DFT results

| Crystal | Space group | Case | Functional | Remark | Result | experiment |
|---|---|---|---|---|---|---|
| Ga2TaSbO8 | Cmmm | - | HSE06 | - | calculated minimum direct band gap 3.537 eV | - |
| AuSnSb | P3m1 | - | PBEsol | - | shear sound speed (polycrystalline) 1.276 km s⁻¹; Debye temperature from elastic constants 147.8 K | - |
| MgSn2P2 | R-3m | - | r2SCAN | - | volume 22.4 A^3/atom | - |
| LuI3 | P63/m | - | r²SCAN+D3(BJ) | - | volume 42.9 A^3/atom | - |
| Cu3AsS4 | Fmm2 | - | LDA | - | volume 17.7 A^3/atom | Cu3AsS4 (Pmn21): volume 18.37 Å³/atom (diffraction) |
| CaAg2S2 | P-3m1 | - | HSE06 | - | volume 20.9 A^3/atom | - |
| TiCo | Pm-3m | +2% (110) biaxial strain | rev-vdW-DF2 | - | magnetization M 0.32 μB per atom | - |
| HfTiNb2Si8 | P2 | - | SevenNet-0 (machine-learned potential) | - | lowest zone-center optical phonon frequency (negative if imaginary) 81.84 1/cm | - |
| CsKNaAs | P-3m1 | at the lattice parameters of CsKNaP | HSE06 | - | calculated minimum direct band gap 1.023 eV | - |
| lanthanum stannate pyrochlore | - | -1.5% uniaxial deformation along [110] | PBEsol | - | strain energy 2.264 meV atom⁻¹; applied uniaxial stress (σ > 0 for tension) -3.315 GPa | - |
| Pt8Cu | I4/mmm | - | r²SCAN+SOC | - | N(E) within ~0.2 eV of EF 1.133 states/eV per atom | - |
| TaWO5 | C2/c | - | MS2 | - | N(E) within ~0.4 eV of EF 0.321 states/eV per atom | - |
| WMo3Se8 | P-6m2 | - | M06-SX | - | calculated minimum direct band gap 1.987 eV | - |
| LaBiAl2O6 | P4/mmm | - | GW (G₀W₀@HSE06) | - | calculated electronic band gap 4.55 eV | - |
| Ti3Fe3CN5 | P3m1 | - | r2SCAN | doubtful: the run may have ended in a false, metastable or unconverged electronic or spin state | volume 9.0 A^3/atom | - |
| Cu2SnTe3 | Imm2 | - | PBEsol | - | ΔHf -0.09 eV/atom | Cu2SnTe3 (phase not stated): formation enthalpy -118.7 kJ/mol, or -0.205 eV/atom (298 K, EMF) |